First-principles data

DFT-LDA run on ScRuIn (space group P-62m) (remark: doubtful: it includes the strain energy of another functional's geometry) finished: heat of formation = -0.34 eV per atom
N12 run on 4H-SiC (space group P63mc) finished: calculated maximum gap around the Fermi energy = 2.292 eV, calculated occupied-unoccupied gap = 2.292 eV; vs lab value: band gap 3.26 eV (4H polytype)
r2SCAN+SOC run on Sr2MgIn7 (space group P-4m2), neutral C interstitial defect (C_{i}), 30-atom cell, from the pure elements (remark: doubtful: it includes the strain energy of another functional's geometry) finished: E_f = 3.29 eV
HSE run on Sc5Ru4Rh(110) surface (space group P4/mmm), 9.0 Å film finished: DOS near EF (about ±0.2 eV) = 0.539 states/eV per atom
BEEF-vdW run on SnZrCl6 (space group R-3), substitutional Sb on the Sn site (SbSn), 1 in 4 finished: total spin moment ms of the cell = 0.998 μB, largest atomic spin magnetic moment = 0.205 μB
BEEF-vdW run on Lu5Tl3 (space group P6_3/mcm), neutral O interstitial defect (O_{i}), 32-atom cell, Tl-rich (remark: doubtful: it includes the strain energy of another functional's geometry) finished: E_f = -5.54 eV
PET-OMAD-S+D3(BJ) (machine-learned potential) run on MgZn3Ga2P2N8 (space group P1) finished: Hill shear modulus = 94.50 GPa, polycrystalline Young's modulus (Hill) = 242.7 GPa, highest phonon frequency at q = 0 for the cell used in the calculation = 931.3 1/cm, excess enthalpy over a mechanical mixture of Pmn21 Mg2GaPN4 and Pmn21 Zn2GaPN4 = -2.531 meV/atom, Poisson's ratio (Hill) = 0.284, longitudinal sound speed in the polycrystalline material = 7.704 km/s
r²SCAN run on ordered Ga0.125Al0.875P (space group P3m1), neutral P vacancy (VP) (site 4 of 8), 64-atom cell (remark: doubtful: the moment doesn't fit the electron count, so bands are partly filled on this k-mesh) finished: total spin moment ms of the cell = 0.778 μB, largest atomic spin magnetic moment = 0.076 μB